With PET-OMAD-S (machine-learned potential), we obtain for Ga3AlSb4 (P3m1, No. 156) a V/N of 28.7 Å^3/atom.

With PBE, we obtain for Rh a V/N of 14.1 Å^3/atom. Experiment gives it a volume of 13.75 Å³/atom (diffraction).

With MACE-MPA-0 (machine-learned potential), we obtain for ScNbO4 (Cmc21, No. 36) a V/N of 13.2 Å^3/atom.

With MACE-MPA-0 (machine-learned potential), we obtain for SnGe2SiO8 (Imm2, No. 44) a V/N of 10.0 Å^3/atom.

With SevenNet-0 (machine-learned potential), we obtain for Co2HfSi2 (I4/mmm) a V/N of 13.4 Å^3/atom.

Calculations on monoclinic GaTe with SevenNet-l3i5+D3(BJ) (machine-learned potential) yield a V/N of 28.9 Å^3/atom. Measurements on it find a volume of 29.94 Å³/atom (diffraction).

Calculations on SnGeSe4 (P2/m, No. 10) with PBE+D3(BJ) yield a V/N of 23.7 Å^3/atom.

With PBE, we obtain for CdO (F-43m, No. 216) a V/N of 16.8 Å^3/atom. In experiments on CdO (Fm-3m), the volume is 12.94 Å³/atom (diffraction).

Calculations on Sn3SiGe2C6 (Cm) with PET-OMAD-S (machine-learned potential) yield a V/N of 13.6 Å^3/atom.

With LDA, we obtain for FeSi-type RuSi (P213, No. 198) a V/N of 12.7 Å^3/atom.

With PBE, we obtain for YInN2 (P4/mmm, No. 123) a V/N of 14.2 Å^3/atom.

With SCAN, we obtain for Sn3Si3Ge2 (Cm) a V/N of 26.0 Å^3/atom.

Calculations on Zn3Hg3S4Se2 (P1) with r2SCAN+D3(BJ)-ATM yield a V/N of 23.3 Å^3/atom.

With PBEsol, we obtain for Li4Sn3GeN4O4 (P1) a V/N of 12.4 Å^3/atom.

With LDA, we obtain for Pt2STe2Se (P3m1, No. 156) a V/N of 20.9 Å^3/atom.

With r²SCAN, we obtain for Heusler LuAu2In a V/N of 20.2 Å^3/atom. In the lab, it shows a volume of 19.84 Å³/atom (diffraction).

Calculations on hcp Fe (P63/mmc, No. 194) with PBEsol (remark: doubtful) yield a V/N of 9.8 Å^3/atom. As measured, Fe (Im-3m) has a volume of 11.73 Å³/atom (diffraction).

With PBEsol, we obtain for Ga2SeS (Pmn21, No. 31) a V/N of 21.1 Å^3/atom.

Calculations on Mg6S3Te2Se (P31m, No. 157) with CHGNet 0.3.0 (machine-learned potential) yield a V/N of 27.1 Å^3/atom.

Calculations on Ga2PAs (Cm, No. 8) with PBE yield a V/N of 22.3 Å^3/atom.

With rev-vdW-DF2, we obtain for GeBiSbTe4 (R3m) a V/N of 31.8 Å^3/atom.

Calculations on Hf5N5SO (Cm, No. 8) with r²SCAN yield a V/N of 12.9 Å^3/atom.

With MACE-MPA-0+D3(BJ) (machine-learned potential), we obtain for Si2N2O (Cmc21, No. 36) a V/N of 11.9 Å^3/atom. When it is measured, the volume is 11.70 Å³/atom (diffraction).

With PBEsol, we obtain for W6C5 (C2/m, No. 12) a V/N of 10.8 Å^3/atom.